Formula; Space group; System; Method; Remark; Result; lab value
As2 Ge1 Na1 Rb1; Ima2; -; PET-OMat-S (machine-learned potential); -; formation energy per atom -0.31 eV/atom; -
Na2Be3S4; P-6m2; +1.2% biaxial strain in the (0001) plane; rSCAN; doubtful; m_h* (harmonic average over directions) 0.767 m_e; -
As2 Ru2 Sr1; I4/mmm; -; PBEsol; -; "ρ 7.646 g/cm3; average nearest-neighbor distance 2.594 angstrom; cell length a 4.169 angstrom; c 10.99 angstrom; ⟨d⟩ from the Sr site to its 16 NNs 3.385 angstrom"; a = 4.171, c = 11.184 Å (ThCr2Si2-type tetragonal, powder XRD)
LiTaO3; R-3c; -; HSE06@PBE; -; theoretical min. direct gap 5.137 eV; LiTaO3 (R3c): smallest direct gap = 4.9 eV (298 K)